{"formula": "InGaAlAs3", "sg": "P3m1", "case": "(11-20)-oriented surface, 8.2 Å film", "xc": "DFT-PBEsol", "E_vac − E_VBM [eV]": 5.1}
{"formula": "AlSb", "sg": "F-43m", "case": "(1 1 0)-oriented surface, 13.2 Å film", "xc": "HSE06@PBE", "E_vac − E_VBM [eV]": 5.1, "measured": "ionisation energy 5.22 eV ((110) face)"}
{"formula": "Cd3Se2Te", "sg": "P63mc", "case": "(10-10)-oriented surface, 3.8 Å film", "xc": "PBE+D3(BJ)", "E_vac − E_VBM [eV]": 5.3}
{"formula": "ZnSe", "case": "(110) film, about 12 Å thick, with Te for the outermost Se", "xc": "DFT-PBEsol", "E_vac − E_VBM [eV]": 5.1}
{"formula": "monoclinic HfO2", "sg": "P21/c", "case": "(010) surface, 10.3 Å film", "xc": "HSE06@PBE", "E_vac − E_VBM [eV]": 4.9}
{"formula": "wurtzite AlN", "case": "(10-10)-oriented surface, 8.1 Å film", "xc": "DFT-PBE", "E_vac − E_VBM [eV]": 5.6, "measured": "AlN (P63mc): ionisation energy 9.5 eV (air-exposed epitaxial film, unchanged after sputter and anneal, synchrotron ARUPS)"}
{"formula": "InGaSSe", "case": "substitutional Te on the Se site in a sheet, 1 in 9", "xc": "DFT (LDA)", "E_vac − E_VBM [eV]": 5.6}
{"formula": "In2AlSb2As", "sg": "P3m1", "case": "(11-20) surface, 11.1 Å film", "xc": "HSEsol", "E_vac − E_VBM [eV]": 5.3}
{"formula": "wurtzite CuCl", "sg": "P63mc", "case": "(11-20)-oriented surface, 7.4 Å film", "xc": "DFT-HSE06", "E_vac − E_VBM [eV]": 6.5}
{"formula": "PtTe2", "case": "substitutional Bi on the Pt site in a sheet, 1 in 12", "xc": "DFT-PBE", "E_vac − E_VBM [eV]": 4.8}
{"formula": "cubic CaF2", "case": "(1 1 1)-oriented surface, 15.7 Å film", "xc": "DFT-r2SCAN", "E_vac − E_VBM [eV]": 8.5, "measured": "CaF2 (Fm-3m): ionisation energy 11.96 eV (printed as work function, counted from valence band top)"}
{"formula": "CdZnS2", "sg": "R3m", "case": "(11-20) surface, 3.9 Å film", "xc": "HSE06@PBE", "E_vac − E_VBM [eV]": 6.8}
{"formula": "InAs", "case": "(110) film, about 9 Å thick, with Sb for the outermost As", "xc": "PBE+D3(BJ)", "E_vac − E_VBM [eV]": 4.4}
{"formula": "NiNbO4", "sg": "P2/c", "case": "(0 0 1)-oriented surface, 7.5 Å film", "xc": "DFT-PBEsol", "E_vac − E_VBM [eV]": 7.0}
{"formula": "YInN2", "sg": "I41/amd", "case": "(0 0 1)-oriented surface, 11.6 Å film", "xc": "DFT (LDA)", "E_vac − E_VBM [eV]": 4.1}
{"formula": "α-GeTe", "sg": "R3m", "case": "(11-20) surface, 6.2 Å film", "xc": "HSE06@PBE", "E_vac − E_VBM [eV]": 4.9}
{"formula": "chalcopyrite CuAlSe2", "case": "(1 1 0)-oriented surface, 8.0 Å film", "xc": "RPBE", "E_vac − E_VBM [eV]": 5.1}
{"formula": "Cd2Hg2SeTe3", "sg": "P3m1", "case": "(11-20)-oriented surface, 11.3 Å film", "xc": "DFT-PBEsol", "E_vac − E_VBM [eV]": 5.2}
{"formula": "ZnTiAs2S8", "sg": "C2", "case": "sheet, 2 layers", "xc": "DFT-HSE06", "E_vac − E_VBM [eV]": 6.5}
{"formula": "BiSbTe3", "sg": "R3m", "case": "sheet, 1 layer", "xc": "rev-vdW-DF2", "E_vac − E_VBM [eV]": 5.3}
{"formula": "Hf2S3Se", "sg": "Cm", "case": "sheet, 3 layers", "xc": "PBE0@PBE", "E_vac − E_VBM [eV]": 6.9}
{"formula": "BaSrTiHfO6", "sg": "I-4", "case": "(1 0 0)-oriented surface, 5.7 Å film", "xc": "DFT-PBEsol", "E_vac − E_VBM [eV]": 4.9}
{"formula": "BiSb3Se3Te3", "case": "neutral Se vacancy (next to 2 Bi and 4 Sb) in a sheet, 20-atom cell", "xc": "DFT-PBEsol", "remark": "doubtful", "E_vac − E_VBM [eV]": 4.4}
{"formula": "Pb5S4Se", "sg": "C2/m", "case": "(100) surface, 6.2 Å film", "xc": "DFT-PBE", "E_vac − E_VBM [eV]": 4.7}